First-principles data

With CHGNet 0.3.0 (machine-learned potential), we obtain for ordered In0.2Ga0.8Sb (space group R3m, no. 160) ((0001) biaxial strain, ε = +1.2%) (remark: without LO-TO splitting) a top optical phonon of 142 cm-1.
Calculations on I6MgRbSb (space group P312, no. 149) (pressure: 6 GPa) with PBEsol (remark: without LO-TO splitting) yield a top optical phonon of 274 cm-1.
Calculations on InAlPAs (space group Pmm2) (+1.5% uniaxial strain along [001]) with PET-MAD-S 1.6 (machine-learned potential) (remark: without LO-TO splitting) yield a top optical phonon of 417 cm-1.
With optB88-vdW, we obtain for CuIrN2Sr2 (space group Pmmm, no. 47) (remark: without LO-TO splitting) a top optical phonon of 867 cm-1.
With PBEsol, we obtain for CsCl-type InPd (uniaxially strained by +1.5% along [111]) (remark: without LO-TO splitting) a top optical phonon of 149 cm-1.
With PBEsol, we obtain for CaO2 (calcium peroxide) (space group C2/c, no. 15) (remark: without LO-TO splitting) a top optical phonon of 888 cm-1.
Calculations on Br4RaSr (space group R-3m, no. 166) with PET-MAD-S 1.6+D3(BJ) (machine-learned potential) (remark: without LO-TO splitting) yield a top optical phonon of 116 cm-1.
With r²SCAN, we obtain for CuMgP (space group F-43m, no. 216) (remark: without LO-TO splitting) a top optical phonon of 334 cm-1.
Calculations on Sr2Au4ZnGaIn2 (space group C222) with r²SCAN (remark: without LO-TO splitting) yield a top optical phonon of 166 cm-1.
Calculations on GaNi2Zn (space group P4/mmm, no. 123) with HSE06 (remark: without LO-TO splitting) yield a top optical phonon of 258 cm-1.
With PBEsol, we obtain for BaNiF6 (barium hexafluoronickelate(IV)) (space group R-3m, no. 166) (uniaxially strained by -1% along [1-100]) (remark: without LO-TO splitting) a top optical phonon of 618 cm-1.
With PBEsol, we obtain for β-PbO2 (space group P42/mnm) (remark: without LO-TO splitting) a top optical phonon of 614 cm-1. Experimentally, it has a highest zone-centre phonon of 653 cm⁻¹ (Raman).
Calculations on ordered Sc0.6Al0.4N (space group R-3m, no. 166) ((0001) biaxial strain, ε = +3%) with PBEsol (remark: without LO-TO splitting) yield a top optical phonon of 692 cm-1.
Calculations on IrLa2Te (space group R-3m, no. 166) with HSE06 (remark: without LO-TO splitting) yield a top optical phonon of 153 cm-1.
Calculations on ZrNbVW (space group F-43m) with MACE-MPA-0 (machine-learned potential) (remark: without LO-TO splitting) yield a top optical phonon of 203 cm-1.
Calculations on WCo2Cu (space group I4/mmm) (on the lattice of WRh2Cu) with PBEsol (remark: without LO-TO splitting) yield a top optical phonon of 185 cm-1.
Calculations on NiSbTe (space group P3m1, no. 156) with r²SCAN+rVV10 (remark: without LO-TO splitting) yield a top optical phonon of 228 cm-1.
With PBEsol, we obtain for As2BaCu2 (space group P4/mmm, no. 123) (lattice parameters set to BaPd2As2 values) (remark: without LO-TO splitting) a top optical phonon of 186 cm-1.
Calculations on Al2Cd2Se5 (space group P-3m1, no. 164) with rVV10 (remark: without LO-TO splitting) yield a top optical phonon of 428 cm-1.
Calculations on KN3 (space group R-3m) with LDA (remark: without LO-TO splitting) yield a top optical phonon of 2201 cm-1. Experiment gives KN3 (I4/mcm) a highest zone-centre phonon of 2030 cm⁻¹ (powder, IR spectroscopy).
Calculations on Sc2TeS (space group P63/mmc) with HSE06 (remark: without LO-TO splitting) yield a top optical phonon of 350 cm-1.
With SevenNet-l3i5 (machine-learned potential), we obtain for MgZr2Au3 (space group P4/mmm) (on the lattice of MgTi2Au3) (remark: doubtful: it relaxed to a cell whose proportions differ from the given one's by over 8%; without LO-TO splitting) a top optical phonon of 271 cm-1.
Calculations on CGe4Si5 (space group I-4m2, no. 119) (shear strain of +3.6% between the [110] and [001] directions) with PET-OMAD-S (machine-learned potential) (remark: without LO-TO splitting) yield a top optical phonon of 546 cm-1.
With PBEsol, we obtain for Ti2VMoC4 (space group P2/m) (remark: without LO-TO splitting) a top optical phonon of 763 cm-1.
Calculations on Cu2PtSc (space group P4/mmm, no. 123) (pressure: 10 GPa) with PET-OMat-S (machine-learned potential) (remark: without LO-TO splitting) yield a top optical phonon of 269 cm-1.
Calculations on ordered Hf0.5Zr1.5GeN (space group P3m1, no. 156) with PBEsol (remark: without LO-TO splitting) yield a top optical phonon of 540 cm-1.
Calculations on C6N6O3 (space group P63/m) with r²SCAN+D3(BJ) (remark: without LO-TO splitting) yield a top optical phonon of 2265 cm-1.
Calculations on AuCa2 (space group Cmce, no. 64) (uniaxially strained by -1% along [100]) with HISS (remark: without LO-TO splitting) yield a top optical phonon of 175 cm-1.
Calculations on AsCa2CdSb (space group Cmc2_1, no. 36) (lattice parameters set to Ca2MgAsSb values) with r²SCAN (remark: without LO-TO splitting) yield a top optical phonon of 220 cm-1.
With r²SCAN, we obtain for Ga4AlPSb4 (space group R3m) (remark: without LO-TO splitting) a top optical phonon of 348 cm-1.
With SevenNet-0 (machine-learned potential), we obtain for Br4FeLi (space group I-4, no. 82) (remark: without LO-TO splitting) a top optical phonon of 257 cm-1.
With PBEsol, we obtain for ordered Mg0.25Hg0.5Zn0.25Te (space group P3m1, no. 156) (remark: without LO-TO splitting) a top optical phonon of 260 cm-1.